DFT results

DFT (PBEsol) gives LaTiO2S (space group P4/mmm) a density of states N(E) averaged over approximately E$_{F}$ ± 0.2 eV of 0.387 states/eV per atom.
In the lab, SrC2 (I4/mmm) shows a volume of 19.09 Å³/atom (diffraction). DFT (r2SCAN) gives tetragonal SrC$_{2}$ (space group I4/mmm) an average volume per atom of 19 A^3/atom.
DFT (PBEsol) gives Sr$_{2}$ZrRuO$_{6}$ (space group I4/m) ((001) biaxial strain, ε = +1.2%) a density of states N(E) averaged over approximately E$_{F}$ ± 0.2 eV of 0.271 states/eV per atom, a spin polarization P close to the Fermi level of -93.28 %, a highest spin moment of any atom of 1.392 μB, a strain energy E$_{s}$ of 3.506 meV atom⁻¹ and a half-trace of the in-plane stress tensor (compression negative) of 3.873 GPa.
When unstrained Ni3Fe (Cu3Au type (L1_2), Pm-3m) is measured, the ordered moment is 2.97 μB (for Fe, 298 K, neutron diffraction and magnetization). DFT (PBEsol) gives Ni$_{3}$Fe (space group R-3m) ((11-20) biaxial strain, ε = -0.5%) a density of states N(E) averaged over approximately E$_{F}$ ± 0.2 eV of 1.208 states/eV per atom, a mean Fermi speed of 2.685 10⁵ m/s, a spin polarization P close to the Fermi level of -64.27 %, a highest spin moment of any atom of 2.421 μB, a strain energy E$_{s}$ of 0.762 meV atom⁻¹ and a half-trace of the in-plane stress tensor (compression negative) of -2.145 GPa.